Computed values

We ran HSE06 hybrid DFT on MnSn2O6 in P42/mnm and found that its net spin moment is 0.3 μB/atom.

We ran r2SCAN meta-GGA on MgRh2Ir in Imm2 and found that its modulus of elasticity in shear is 105 GPa and its Young's modulus is 273 GPa.

We ran r²SCAN+rVV10 on MgC2 in P42/mnm and found that its net spin moment is 0.0 μB/atom.

We ran r2SCAN meta-GGA on Fe5Al3Ge2 in Cmcm and found that its lowest antisite pair formation energy is -0.08 eV.

We ran the study of adsorption in HSE06 (starting from r²SCAN+rVV10's structures) on AgZn2InTe4(102) surface in I-42m (slab: large) and found that its ΔE_ads(CO) at the HSE06 level is -0.17 eV.

We ran DFT (PBEsol) on Hf5Zr2N2(20-3) surface in C2/m and found that its work function Φ is 3.7 eV.

When Ti5Cr in Cmmm is calculated with r2SCAN meta-GGA, the cell volume per atom is 17 Å3/atom.

When MnCo5Al4(110) surface in P4/mmm is calculated with RPBE (remark: on (110), next to Al, Co and Mn), the RPBE energy of N2 fragments coadsorbed on neighboring sites is -1.31 eV.

We ran a hybrid's calculation of manganese's light (HSE06 ΔSCF on r²SCAN+U's structure, scaled to measurement) on ordered ZnSn0.5Si0.5N2 in Pc and found that its Mn²⁺ photoluminescence (PL) energy is 2.066 eV.

We ran r²SCAN+U on Na2BaMnV2O8 in P-3 (remark: the magnetic order is undecided) and found that its maximum local magnetic moment is 4.18 μ_B, its magnetic polarization J is 0.30 T and its energy of the lowest non-ferromagnetic order relative to the ferromagnetic state is 0.0 meV per magnetic atom.

We ran r²SCAN+rVV10 on Ta3O6N in Cm and found that its hole effective mass in the lightest direction is 10.02 m_0 and its energy separation to the next band at the valence band maximum is 0.21 eV.

We ran r²SCAN+rVV10 on MgHg2Te3 in Cc and found that its bulk elastic modulus is 41 GPa.